Computed values

Calculations on LuTaO4 (P-4m2) with SevenNet-0 (machine-learned potential) (remark: without LO-TO splitting) yield a highest Γ-point phonon frequency of 678 cm⁻¹. With LDA, we obtain for Pb$_{2}$Ge$_{2}$Se$_{3}$Te$_{3}$ (Cm, no. 8) (+3% uniaxial strain parallel to [010]) an average DOS within approximately ±0.2 eV of the Fermi level of 0.503 states/eV per atom, an E(ε) − E(0) of 3.119 meV atom⁻¹ and a tension-positive uniaxial stress of 1.107 GPa. With PBE, we obtain for CdGeP2 (P-4m2) (at 2 GPa) an a-axis lattice constant of 3.896 Å, a unit cell dimension c of 5.938 Å, a density of 4.551 g/cm³, an average nearest-neighbor distance of 2.413 Å and an average Ge-site bond length (4 nearest neighbors) of 2.375 Å. When CdGeP2 (chalcopyrite, I-42d) at ambient pressure is measured, the density is 4.48 g/cm³. With SevenNet-l3i5 (machine-learned potential), we obtain for NbMo$_{2}$Se$_{4}$ (C2/m, no. 12) a formation enthalpy of -0.5 eV atom⁻¹. Calculations on MoSi$_{7}$C$_{8}$ (R3m, no. 160) (under 6 GPa) with r²SCAN+rVV10 yield an average DOS within approximately ±0.4 eV of the Fermi level of 0.131 states/eV per atom. With PET-OMAD-S (machine-learned potential), we obtain for LaCN$_{2}$Cl (P2$_{1}$/m, no. 11) ((001)-plane biaxial strain: +4.5%) an E(ε) − E(0) of 25.03 meV atom⁻¹ and a mean in-plane stress (negative in compression) of 5.074 GPa. With MACE-MPA-0 (machine-learned potential), we obtain for In2TeS (Fmmm) (+1.2% shear strain between [100] and [010]) an E(ε) − E(0) of 0.011 meV atom⁻¹ and a shear component of the stress tensor of 0.016 GPa. With PBE+D2, we obtain for LiFeC$_{2}$O$_{6}$ (R32, no. 155) (remark: doubtful) a m$_{e}$* of 6.28 m0. With optB88-vdW, we obtain for 3R-WS2 (R3m) (+1.6% uniaxial strain along [11-20], other dimensions held) an E(ε) − E(0) of 3.371 meV atom⁻¹ and a tension-positive uniaxial stress of 3.591 GPa. With PBE, we obtain for SnZnO$_{2}$ (P3m1, no. 156) (remark: doubtful: it includes the strain energy of another functional's geometry) a formation enthalpy of -1.0 eV atom⁻¹. With r²SCAN, we obtain for TiSi$_{5}$C$_{6}$ (P3m1, no. 156) (remark: doubtful: it includes the strain energy of another functional's geometry) a formation enthalpy of -0.3 eV atom⁻¹. With PBE, we obtain for NiCu (Cmmm, no. 65) (under 3 GPa) an atomic volume of 11 Å3/atom. With PBEsol, we obtain for ThPtSn (F-43m, no. 216) (remark: doubtful) a hole effective mass m$_{h}$* harmonically averaged over directions of 0.323 m0. With rSCAN, we obtain for Ga$_{2}$Al$_{2}$P$_{3}$As (Pm, no. 6) ((100)-plane biaxial strain: +1.2%) an atomic volume of 21 Å3/atom. With r²SCAN, we obtain for TiTaSiGe (Pmm2, no. 25) an atomic volume of 16 Å3/atom. Calculations on a 2D sheet of PbFI (ε$_{biax}$ = -1.5% in plane) with PBE yield an average nearest-neighbor distance of 2.842 Å, a distance between the outermost atomic planes of 6.394 Å, a shortest bond length from I to its first coordination sphere of 3.384 Å and a longest I bond length in the first coordination shell of 3.812 Å. With PBE, we obtain for K$_{3}$VO$_{4}$ (I-42m, no. 121) (remark: doubtful) a m$_{e}$* of 0.90 m0. With SevenNet-0 (machine-learned potential), we obtain for cubic BaZrO$_{3}$ (Pm-3m, no. 221) (under 6 GPa) an atomic volume of 15 Å3/atom. Measurements on BaZrO3 (Pm-3m) at ambient pressure find a volume of 14.73 Å³/atom (diffraction). With r²SCAN+rVV10, we obtain for graphite (C) (P6$_{3}$/mmc, no. 194) ((0001)-plane biaxial strain: +1%) an atomic volume of 9 Å3/atom. As measured, unstrained C (P63/mmc) has a volume of 8.82 Å³/atom (diffraction). With PBE, we obtain for ordered Ge$_{0.5}$Si$_{0.5}$O$_{2}$ (Cmmm, no. 65) ((100)-plane biaxial strain: +1%) (remark: without LO-TO splitting) a highest Γ-point phonon frequency of 827 cm⁻¹. Calculations on BaSeO$_{4}$ (F-43m, no. 216) (under 5 GPa) with WC yield a calculated minimum direct band gap of 3.443 eV. With PBEsol, we obtain for CuPt-ordered In$_{0.5}$Ga$_{0.5}$Sb (remark: without LO-TO splitting) a highest Γ-point phonon frequency of 206 cm⁻¹. Calculations on CaAl2ZrO6 (R32) with PBE0@PBE yield a calculated minimum direct band gap of 6.321 eV. Calculations on monoclinic Mo₃ReS₄Te₄ (Pm) with r²SCAN+D3(BJ) yield an average DOS within approximately ±0.4 eV of the Fermi level of 0.304 states/eV per atom.